First-principles data

Task: estimate the B3LYP+D3(BJ) result for delafossite copper gallium oxide (R-3m).
Answer: calculated smallest direct gap 4.138 eV
Measurements on CuGaO2 (Pna21) find a band gap of 1.47 eV (powder, diffuse reflectance absorption edge).

Q: What does HSE06 give for Sn2GeSi (R3m)?
A: The calculated smallest direct gap is 0.219 eV.

Task: estimate the PBEsol+D3 result for a vacancy-ordered double perovskite cesium tellurium chloride(111) slab (6.0 Å film).
Answer: calculated smallest direct gap 3.015 eV

Task: estimate the HSE06 result for an In2AlNP2(11-20) slab (P3m1) (7.7 Å film).
Answer: calculated smallest direct gap 1.644 eV

Task: estimate the HSE06@PBE result for a (10-10) slab of Mg2ZnO3 (about 10 Å thick ({211} on the underlying cubic axes), with Ca for the outermost Mg).
Answer: calculated smallest direct gap 2.128 eV

Q: What does PBE+D4 give for a CsRbH2(11-20) slab (R-3m) (6.4 Å film)?
A: The calculated smallest direct gap is 1.978 eV.

Q: What does HSE06@PBE give for an atomically thin sheet of lithium tetrachlorogallate (LiGaCl4) (C2/m) (1 layer)?
A: The calculated smallest direct gap is 4.719 eV.

Q: What does PBE+rVV10L give for InGaSe2 (Cm)?
A: The calculated smallest direct gap is 0.431 eV.

Q: What does PBE+D3(BJ) give for the (0001) surface of α-quartz GeO2 (P3121) (5.7 Å film)?
A: The calculated smallest direct gap is 2.230 eV.
In the lab, bulk GeO2 (hexagonal, quartz type, P3121) shows a band gap of 6.6 eV.

Task: estimate the HSE06@PBE result for the (100) surface of anhydrite (calcium sulfate) (10.5 Å film).
Answer: calculated smallest direct gap 7.585 eV

Task: estimate the PBE+D3(BJ) result for SnSiO4 (P-42_1m).
Answer: calculated smallest direct gap 1.723 eV

Task: estimate the PW91 result for a hexagonal lithium antimonide(0001) slab (12.5 Å film).
Answer: calculated smallest direct gap 1.559 eV
In the lab, Li3Sb (Fm-3m) shows a smallest direct gap of 3.1 eV (film, optical).

Q: What does PBEsol give for a LaTeF(100) slab (P4/nmm) (6.4 Å film)?
A: The calculated smallest direct gap is 0.862 eV.

Task: estimate the HSE06@PBE result for a (010) slab of InGaN2 (about 12 Å thick (on the ordered crystal's own axes)).
Answer: calculated smallest direct gap 1.428 eV

Task: estimate the PBEsol result for a Ga4AlP2As3(100) slab (I-4m2) (7.9 Å film).
Answer: calculated smallest direct gap 1.393 eV

Q: What does PBEsol give for a Ga3PAs2(100) slab (Imm2) (5.9 Å film)?
A: The calculated smallest direct gap is 0.733 eV.

Task: estimate the r2SCAN result for the (11-20) surface of magnesium phosphide (Mg3P2) (P-3m1) (8.3 Å film).
Answer: calculated smallest direct gap 1.398 eV
In the lab, bulk Mg3P2 (Ia-3) shows a band gap of 1.6 eV (approximate value).

Task: estimate the HSE06@PBE result for an atomically thin sheet of Sb4Se3S3 (Pmn2_1) (2 layers).
Answer: calculated smallest direct gap 1.523 eV
In the lab, Sb4Se3S3 (alloy, Pnma) shows a band gap of 1.33 eV (nanostructure, optical absorption).

Q: What does PBEsol give for silica (SiO2) (Pna2_1)?
A: The calculated smallest direct gap is 5.651 eV.
Measurements on SiO2 (P42/mnm) find an optical gap of 8.75 eV (single crystal, 290 K, optical absorption threshold).

Q: What does PBE give for the (010) surface of Sc2TiSiO7 (Cm) (13.0 Å film)?
A: The calculated smallest direct gap is 3.730 eV.

Task: estimate the SCAN result for 2H-SiC (P63mc).
Answer: calculated smallest direct gap 4.464 eV
In the lab, SiC (3C, F-43m) shows a smallest direct gap of 6.0 eV (298 K).

Task: estimate the HSE06 result for Sc2GaN3 (Cmc21).
Answer: calculated smallest direct gap 2.145 eV

Q: What does LDA give for brucite MgH2O2 (P-3m1)?
A: The calculated smallest direct gap is 4.459 eV.

Q: What does HSE06 give for the (11-20) surface of PbSb2O6 (P-31m) (5.4 Å film)?
A: The calculated smallest direct gap is 3.921 eV.

Task: estimate the B3LYP result for 2H-WTe2 (P63/mmc).
Answer: calculated smallest direct gap 1.763 eV

Task: estimate the HSE06@PBE result for an atomically thin sheet of ZnGeBr6 (R3) (1 layer).
Answer: calculated smallest direct gap 2.485 eV

Task: estimate the HSE06@PBE result for a cristobalite-like germanium diselenide(110) slab (I-42d) (10.2 Å film).
Answer: calculated smallest direct gap 2.329 eV
Experimentally, bulk GeSe2 (P21/c) has a band gap of 2.5 eV (crystalline).

Task: estimate the r2SCAN result for silver sulfide (Ag2S) (Cmcm).
Answer: calculated smallest direct gap 1.612 eV
As measured, Ag2S (P21/c) has a band gap of 1.1 eV (approximate).

Q: What does HSE06 give for a B1 magnesium oxide(001) slab (17.0 Å film)?
A: The calculated smallest direct gap is 4.984 eV.
Experimentally, bulk MgO (Fm-3m) has a band gap of 8.0 eV (probably optical gap).

Task: estimate the PBE result for a (10-10) film of LiCl (about 14 Å thick, with I for the outermost Cl).
Answer: calculated smallest direct gap 3.489 eV

Q: What does PBE0@PBE give for the (100) surface of HfMoO5 (Pmn21) (9.6 Å film)?
A: The calculated smallest direct gap is 4.105 eV.

Q: What does PBEsol give for an In3GaP4(11-20) slab (R3m) (6.1 Å film)?
A: The calculated smallest direct gap is 0.787 eV.
As measured, In0.75Ga0.25P (P63mc) has a band gap of 1.6 eV (nanostructure, 10 K, photoluminescence assigned to band-to-band emission).